[r2SCAN] EuRu2As2 in I4/mmm: magnetic moment = 1.38 Bohr magnetons per atom [lab value: saturation moment per atom = 1.352 μB (polycrystal, 2 K, SQUID magnetometry in 10 kOe)]
[r2SCAN] TbMn6Ge6 in P6/mmm (remark: 4f moments left out): magnetic moment = 0.00 Bohr magnetons per atom
[r2SCAN] Sr2Ni10H in Cmmm: magnetic moment = 0.35 Bohr magnetons per atom
[r2SCAN+rVV10] B1 NbC: magnetic moment = 0.00 Bohr magnetons per atom